Task: estimate the HSE06 result for ThO(CO3) (Amm2).
Answer: calculated energy band gap 6.12 eV

Task: estimate the HSE06 result for rhombohedral InGeTe3 (R-3, No. 148).
Answer: calculated energy band gap 1.27 eV

Task: estimate the HSE06 result for tetragonal Cs2AgPdI5 (P4/mmm, No. 123).
Answer: calculated energy band gap 0.62 eV

Q: What does DD-r²SCANH with spin-orbit coupling give for tetragonal CaLa2Te4 (I-42d, No. 122)?
A: The calculated energy band gap is 1.76 eV.

Q: What does r²SCAN+rVV10 give for Cs2SrCdBr6 (P-3m1)?
A: The calculated energy band gap is 3.73 eV.

Task: estimate the HSE06 result for CsPdPSe4 (I4/mcm).
Answer: calculated energy band gap 2.28 eV

Task: estimate the HSE06 result for monoclinic bismuth(III) oxyiodide (C2/m, No. 12).
Answer: calculated energy band gap 2.20 eV
Measurements on BiOI (P4/nmm) find a band gap of 1.8 eV.

Task: estimate the r2SCAN result for monoclinic Tb4N2Se3 (C2/m, No. 12) (remark: 4f levels left out).
Answer: calculated energy band gap 1.66 eV

Task: estimate the r²SCAN+rVV10 result for rhombohedral SnCl3 (R-3, No. 148).
Answer: calculated energy band gap 2.11 eV

Task: estimate the r²SCAN+rVV10 result for orthorhombic LaZrO2N (Pnma, No. 62).
Answer: calculated energy band gap 2.03 eV
When LaZrO2N (Pnma) is measured, the band gap is 2.8 eV.

Task: estimate the GW (G₀W₀@r²SCAN) result for tetragonal actinium oxybromide (P4/nmm, No. 129).
Answer: calculated energy band gap 6.28 eV

Q: What does HSE06 give for tetragonal divanadium pentoxide (P4/n, No. 85)?
A: The calculated energy band gap is 2.56 eV.
In experiments on V2O5 (Pmmn), the band gap is 2.4 eV.